Computed values

As measured, SiO2 (amorphous) has an ionisation energy of 9.4 eV. HSE06 predicts that a (1 0 0) slab of low cristobalite (SiO2) (5.0 Å slab) has an E_vac − E_VBM of 9.84 eV. TPSS gives the thortveitite-type In2Ge2O7 (1 1 0) surface (16.0 Å slab) a CBM depth below vacuum of 5.78 eV. HSE06@PBE gives the Ga3P2As (0 1 0) surface (space group #44) (11.7 Å slab) a CBM depth below vacuum of 3.99 eV. In experiments on bulk GaN (zincblende, F-43m), the band gap is 3.27 eV (direct). r2SCAN gives the zinc-blende GaN (1 1 0) surface (space group #216) (6.4 Å slab) a theoretical direct gap Eg,dir of 2.239 eV. LDA predicts that a neutral Se antisite on the Te site in ordered W0.5Mo0.5Se1.5Te0.5 (space group #156) (simulation box of 24 atoms) has a theoretical largest spacing between adjacent energy levels near the Fermi level of 0.773 eV and a theoretical highest occupied to lowest unoccupied eigenvalue gap of 0.773 eV. PBE predicts that the C1b PtMnSb (1 1 0) surface (11.0 Å slab) has a N(E) within ~0.2 eV of EF of 0.410 states/eV per atom, an electron spin polarization in an energy window around EF of 40.94 % and a largest atomic spin magnetic moment of 3.970 μ_B. PBEsol predicts that the Hf4CN3 (11-20) surface (space group #166) (6.4 Å slab) has an E_vac − EF of 3.51 eV. PBE gives a 2D sheet of NbScSe2Te2 an E_vac − EF of 5.08 eV. PBE+D3(BJ) gives a 2D sheet of HfSSe (space group #156) (1L) a mh* (harmonic average over directions) of 0.205 m0. PBE gives the NiRu3 (1 1 0) surface (space group #47) (4.3 Å slab) an E_vac − EF of 5.20 eV. PBE predicts that SnZrLaKO6 (space group #139) has a bulk modulus of 151 GPa. r2SCAN predicts that In2Ga3BAl2P8 (space group #6) has an electron effective mass of 0.35 m0. PBE+D3(BJ) gives the neutral Se vacancy (next to 3 W) in ordered W0.5Mo0.5Se2 (space group #187) (in-plane strain: -1.6% biaxial, plane: (0001), cell size: 24 atoms, μi = μi(pure element)) an E_f of 2.92 eV. PBE predicts that Au substituting for Cu (5-fold site) in SrCu2Sb2 (space group P4/nmm) (25% Au) has a N(E) within ~0.4 eV of EF of 0.284 states/eV per atom. PBEsol predicts that the AlCuTi2 (1 1 0) surface (space group #47) (6.9 Å slab) has a N(E) within ~0.2 eV of EF of 1.130 states/eV per atom. In experiments on MgGeN2 (Pna21), the band gap is 4.28 eV (film, optical transmittance). PBE predicts that the MgGeN2 (11-20) surface (space group #156) (16.0 Å slab) has a theoretical direct gap Eg,dir of 0.602 eV. As measured, SnO2 (phase not stated) has an electron affinity of 4.3 eV (conduction band minimum relative to vacuum). HSE06 predicts that the (010) surface of alpha-PbO2-type SnO2 (space group Pbcn) (11.7 Å film) has a CBM depth below vacuum of 6.05 eV. HSE06@PBE predicts that the Al3YN4 (0 1 0) surface (space group #8) (4.9 Å slab) has a theoretical direct gap Eg,dir of 2.645 eV. Experiment gives Y (P63/mmc) a work function of 3.1 eV (photoelectric measurement). PBEsol predicts that the hcp Y (11-20) surface (space group #194) (7.2 Å slab) has an E_vac − EF of 2.99 eV. r2SCAN gives the neutral Zr vacancy (next to 6 N) in Zr5CN4 (space group #12) (simulation box of 30 atoms) an average displacement of first-nearest-neighbor atoms away from the defect site of 0.134 Å and a max. displacement of host atoms of 0.156 Å. PBE predicts that a N dopant on an O site (next to 3 Si) in ordered Sn0.25Si0.75O2 (space group #12) (6.25% N-doped) has a M_tot per cell of 0.999 μ_B and a largest atomic spin magnetic moment of 0.571 μ_B. HSE06@PBE gives the ordered ZnS0.5Se0.5 (11-20) surface (space group #156) (9.6 Å slab) an E_vac − E_VBM of 6.52 eV. revPBE predicts that Sc2GeSiO7 (space group Cm) (remark: doubtful: it includes the strain energy of another functional's geometry) has a ΔHf of -2.65 eV atom⁻¹. r2SCAN predicts that ordered Hf0.5Ti0.5N (space group #129) has a lattice constant a of 3.114 Å and a c-axis lattice parameter of 8.800 Å.